Computed values

We ran HSE on MnSe (space group Cmc21) and found that its magnetic moment is 0.00 μB/atom.

Measurements on Al2Ge2Y (P-3m1) find a = 4.205, c = 6.699 Å (diffraction). We ran GGA-PBE on Al2Ge2Y (space group P-3m1) and found that its lattice constant a is 4.285 Å, its lattice constant c is 6.612 Å, its density is 4.550 g/cm³ and its mean distance to the nearest neighbour is 2.644 Å.

We ran AM05 on CoFePd (space group P3m1) (-2% [0001] uniaxial strain) and found that its magnetic moment is 1.56 μB/atom.

When CoPt (P4/mmm) is measured, the net moment is 1.2 μB/atom. When L10 CoPt (space group P4/mmm) is calculated with r²SCAN, the magnetic moment is 1.22 μB/atom.

When a sheet of HfZrS4 (+2% biaxial strain in its plane) is calculated with DFT-LDA, the electron affinity is 5.39 eV.

We ran PET-OMat-S+D3(BJ) (machine-learned potential) on BiSbSeTe2 (space group Cm) and found that its formation energy is -0.22 eV/atom.

When CdSmPd (space group P-62m) is calculated with r²SCAN, the density of states within about 0.2 eV of the Fermi level is 1.852 states/eV per atom, the spin polarisation near the Fermi level is 79.04 % and the largest spin moment on one atom is 5.651 μB.

Experiment gives NiB (Cmcm) a formation enthalpy of -46 kJ/mol, or -0.2384 eV/atom (quoted from thermochemical reference data). We ran PET-OMat-S (machine-learned potential) on nickel monoboride (space group Pnma) and found that its formation energy is -0.22 eV/atom.